Crystal & Space group & System & Theory & Remark & Result & experiment \\
\hline
η-AuSn4 & Ccce & +1.6% biaxial strain in the (010) plane & r²SCAN & without LO-TO splitting & ω$_{max}$(Γ) 132 cm⁻¹ & - \\
Cd1 Cl6 K2 Sn1 & R-3 & - & GGA-PBEsol & - & static dielectric constant ε$_{0}$ 14.7 & - \\
As2 Ga1 In2 N1 & P3m1 & - & HSE & - & cell volume per atom 21.9 Å^3/atom & - \\
B5PAs2Sb2 & Imm2 & - & PET-OMat-S (machine-learned potential) & - & shear modulus (VRH average) 98.86 GPa; VRH Young's modulus 231.3 GPa; Hill-averaged Poisson ratio 0.170; Vickers hardness (empirical model) 14.93 GPa; longitudinal wave velocity of the polycrystalline aggregate 6.893 km/s; polycrystalline shear wave velocity 4.348 km/s & - \\
Ga4 S2 Se1 Te1 & Cm & - & SCAN+rVV10 & - & cell volume per atom 24.9 Å^3/atom & - \\
Ga1 Gd1 Ir3 Y1 & R3m & P = 12 GPa & r²SCAN & - & magnetic moment per atom 1.19 μB/atom & - \\
chalcopyrite magnesium germanium diarsenide & - & - & GGA-PBEsol & - & formation enthalpy -0.23 eV/atom & - \\
La6 O2 Sn3 & I4/mmm & - & HSE & - & formation enthalpy -1.64 eV/atom & - \\
Pt1 Ru2 & I4/mmm & - & DFT-LDA & doubtful: it includes the strain energy of another functional's geometry & formation enthalpy 0.00 eV/atom & - \\
Cd1 Te2 Zn1 & P-4m2 & 1/1 SL & r²SCAN & - & cell volume per atom 31.8 Å^3/atom & - \\
NaCdIrH6 & F-43m & at 7.5 GPa & HISS+SOC & - & calculated VBM–CBM gap 5.02 eV & - \\
Cs2PdH4 & P42/mnm & +3.6% uniaxial strain along [001], other dimensions held & optPBE-vdW & - & calculated VBM–CBM gap 2.77 eV & - \\
Ti3MoAl4 & C2/m & - & PET-OMAD-S (machine-learned potential) & - & cell volume per atom 15.4 Å^3/atom & - \\
Ca1 La1 N4 & C2 & in the unit cell of SrLaN$_{4}$ & SCAN+rVV10 & - & electronic density of states near the Fermi level (within about 0.2 eV) 0.502 states/eV per atom & - \\
SnHgS2 & C2 & - & optB88-vdW & - & calculated min. direct gap 0.899 eV & - \\
Al4SiC4 & P63mc & - & MS2 & - & calculated min. direct gap 2.000 eV & smallest direct gap 3.2 eV (hexagonal wurtzite-type Al4SiC4, phase modulated spectroscopic ellipsometry) \\